{"formula": "InLiSb", "sg": "P-3m1", "xc": "SCAN+rVV10", "computed energy band gap [eV]": 0.00}
{"formula": "BaSrBi10", "sg": "C2/m", "case": "+4.5% shear strain between [010] and [100]", "xc": "DFT (r2SCAN)", "remark": "doubtful: it relaxed to a cell whose proportions differ from the given one's by over 8%", "D(E) averaged from about 0.4 eV below to about 0.4 eV above EF [states/eV per atom]": 0.425, "E(ε) − E(0) [meV per atom]": 2.471, "shear stress [GPa]": 0.501}
{"formula": "Pd3LiCa8", "sg": "P422", "xc": "r2SCAN+D3(BJ)-ATM", "ΔHf [eV/atom]": -0.37}
{"formula": "W2VTi", "sg": "F-43m", "xc": "hybrid DFT (HSE06)", "frequency of the lowest Γ-point optical mode (negative values denote imaginary frequencies) [cm-1]": 169.8}
{"formula": "ordered Cd0.4Zn0.6Te", "sg": "I-4m2", "case": "under +2.4% shear between [100] and [001]", "lab value": "Cd0.4Zn0.6Te (alloy, zinc blende, F-43m): optical gap 1.7 eV (film, direct; thermally evaporated, annealed at 400 C in Ar, UV-VIS-NIR spectroscopy)", "xc": "M05", "computed energy band gap [eV]": 2.52}
{"formula": "La2PTe", "sg": "R-3m", "xc": "SevenNet-l3i5 (machine-learned potential)", "single-crystal elastic constant C44 [GPa]": 43.61, "νH": 0.287, "polycrystalline P-wave velocity [km s⁻¹]": 4.129, "S-wave velocity of the polycrystalline material [km s⁻¹]": 2.257, "Debye temperature from elastic constants [K]": 238.5}
{"formula": "Sn3Se4Te2", "sg": "P-3m1", "case": "-0.8% [11-20] uniaxial strain", "xc": "r2SCAN+D3(BJ)+SOC", "D(E) averaged from about 0.2 eV below to about 0.2 eV above EF [states/eV per atom]": 0.159}
{"formula": "Ca2PdO4", "sg": "Cmmm", "xc": "DFT-PBEsol", "bulk modulus [GPa]": 104}
{"formula": "AlGa2In2As2P3", "sg": "Cm", "xc": "hybrid DFT (HSE06)", "remark": "doubtful: it includes the strain energy of another functional's geometry", "enthalpy of mixing ΔH_mix from the Imm2 end members In2Ga2AlP5 and In2Ga2AlAs5 [meV per atom]": 3.325}
{"formula": "Al3In3P5As", "sg": "P3m1", "xc": "BEEF-vdW", "remark": "doubtful: it includes the strain energy of another functional's geometry", "ΔHf [eV/atom]": -0.36}
{"formula": "InNaRb2Br4", "sg": "P2/m", "xc": "rMS-RPBEl", "ΔHf [eV/atom]": -1.42}
{"formula": "Ga2AlMo3Sb3", "sg": "Fmm2", "xc": "PET-OMAD-S (machine-learned potential)", "remark": "without LO-TO splitting", "highest-frequency Γ mode without LO–TO splitting [cm-1]": 321}
{"formula": "VTa2HfC2", "sg": "Pm", "case": "using the TiTa2VC2 cell parameters", "xc": "DFT-PBEsol", "D(E) averaged from about 0.2 eV below to about 0.2 eV above EF [states/eV per atom]": 0.365, "direction-averaged Drude plasma frequency [eV]": 3.538, "direction-averaged resistivity scaling figure of merit (ρ0λ) [10⁻¹⁶ Ω m²]": 17.84}
{"formula": "MoNb2Ta3", "sg": "Cmmm", "xc": "MACE-MPA-0 (machine-learned potential)", "volume [Å³/atom]": 17.8}
{"formula": "YGaN2", "sg": "R3m", "xc": "DFT (r2SCAN)", "crystal density [g/cm^3]": 5.269, "average nearest-neighbour interatomic distance [angstrom]": 2.048, "lattice parameter along the a axis [angstrom]": 3.445, "lattice parameter c [angstrom]": 34.35, "average Y-site bond length (4 nearest neighbors) [angstrom]": 2.213}
{"formula": "MgBe3P2N6", "sg": "P1", "xc": "DFT-PBEsol", "polycrystalline P-wave velocity [km s⁻¹]": 11.08, "S-wave velocity of the polycrystalline material [km s⁻¹]": 6.645, "Debye temperature from elastic constants [K]": 1072}
{"formula": "SnHg", "sg": "Pm-3m", "xc": "PET-MAD-S 1.6 (machine-learned potential)", "volume [Å³/atom]": 25.7}
{"formula": "Ga2NP", "sg": "P3m1", "xc": "BEEF-vdW", "volume [Å³/atom]": 16.3}
{"formula": "VTaMo2C4", "sg": "R-3m", "xc": "MACE-MPA-0 (machine-learned potential)", "remark": "without LO-TO splitting", "highest-frequency Γ mode without LO–TO splitting [cm-1]": 621}
{"formula": "Al4GaInP2Sb4", "sg": "Cm", "xc": "DFT-PBEsol", "ΔHf [eV/atom]": -0.20}
{"formula": "Al2ZnZr", "sg": "P4/mmm", "xc": "SCAN", "remark": "doubtful", "mean magnitude of the group velocity on the Fermi surface [10⁵ m/s]": 8.480}
{"formula": "ordered Rb0.5Li0.5Br", "sg": "R-3m", "lab value": "Rb0.5Li0.5Br (Cmcm): volume 31.56 Å³/atom (diffraction)", "xc": "PET-OMat-S (machine-learned potential)", "volume [Å³/atom]": 30.8}
{"formula": "VSb2", "sg": "I4/mcm", "case": "(110)-plane biaxial strain: -3%", "xc": "PET-OMat-S (machine-learned potential)", "frequency of the lowest Γ-point optical mode (negative values denote imaginary frequencies) [cm-1]": 92.07}
{"formula": "RbMgSbI6", "sg": "P312", "xc": "PET-OMat-S (machine-learned potential)", "remark": "without LO-TO splitting", "highest-frequency Γ mode without LO–TO splitting [cm-1]": 202}